Crystal, Symmetry, System, Functional, Computed E_g (direct) [eV], experiment
MgZnHgTe3, No. 44, biaxially strained by +2% in the (001) plane, PBE0@PBE, 2.003, -
ScAl3O6, R3, -1% biaxial strain in the (0001) plane, DFT-LDA, 5.370, -
Ga3AlN4, No. 6, biaxially strained by -1% in the (001) plane, DFT (PBEsol), 2.452, "Ga3AlN4 (alloy, P63mc): band gap = 3.95 eV (film, 106 nm, 300 K, spectroscopic ellipsometry)"
Li2TaSbO6, No. 83, -, MS2, 3.074, -
wurtzite GaP, No. 186, -, HSE06 hybrid DFT, 2.100, "GaP (P63mc): band gap = 2.19 eV (nanostructure, film, 10 K, photoluminescence excitation)"
Y2Se3, R-3m, on the lattice of Bi2Se3, DFT-LDA, 2.068, -
GeBi2Sb2S7, No. 156, -, rev-vdW-DF2, 0.448, -
Cd2SnGeO6, No. 146, biaxially strained by +1.6% in the (0001) plane, HSE06@PBE, 2.497, -
LaYS3, No. 156, -, DFT-LDA, 2.115, LaYS3 (P21/m): band gap = 2.0 eV (at an unstated temperature)
hexagonal delafossite YCuO2, -, -, HSE06 hybrid DFT, 4.271, -
LuAlO3, No. 140, -, PW91, 4.004, -
Cs3As, No. 225, external pressure of 2 GPa, HSE06 hybrid DFT, 1.843, -
hexagonal CdS, -, -, PBE0, 2.866, band gap = 2.4 eV (bulk)
AlB5N6, No. 8, biaxially strained by -2.4% in the (100) plane, GFN1-xTB (tight binding), 3.244, -
In8P3As5, No. 6, ordered Pm structure with 50% unlike-atom pairs, HSE06 hybrid DFT, 0.750, -
YSc4InN6, No. 8, biaxially strained by +1% in the (100) plane, HSE06 hybrid DFT, 1.655, -
Zn2GeSiN4, No. 4, biaxially strained by -3% in the (001) plane, DFT (PBEsol), 2.899, -
Ba2SnTiO6, No. 123, -, r²SCAN+rVV10, 2.425, -
Ca2PBr, No. 187, -, DFT (PBEsol), 1.356, -
CsSr2AsCl2, No. 187, -, r2SCAN meta-GGA, 0.754, -
Li2TaNbO6, R-3, -1.5% uniaxial strain along [1-100], DFT (PBE), 2.958, -
zinc-blende GaN, F-43m, "+3% uniaxial strain along [111], other dimensions held", GW (G0W0 from PBE), 2.233, "unstrained GaN (zincblende, F-43m): band gap = 3.27 eV (direct)"
α-TiNBr, -, biaxially strained by -0.75% in the (001) plane, HSEsol, 1.525, -
cuprite Cu2O, -, -, HSE06 hybrid DFT, 2.095, band gap = 2.0 eV (cuprite)
Hf3ZrO8, No. 115, -, PBE0@PBE, 7.088, -
In3P2As, No. 44, -, HSE06 hybrid DFT, 1.118, -
cubic SrF2, Fm-3m, -, PBE+D2, 7.099, -
zinc-blende AlAs, No. 216, biaxially strained by -1.5% in the (001) plane, DFT (PBE), 1.835, unstrained AlAs (F-43m): smallest direct gap = 3.13 eV (Γ point)
zinc-blende SiGe, -, external pressure of 4 GPa, GW (G0W0 from LDA), 3.001, -
Na2BiSbO6, R3, -, HSE06@PBE, 2.995, -
Mg5Se2Te3, No. 8, -, WC, 2.198, -
Mg2CdPbO4, No. 99, -, PBE0@PBE, 2.900, -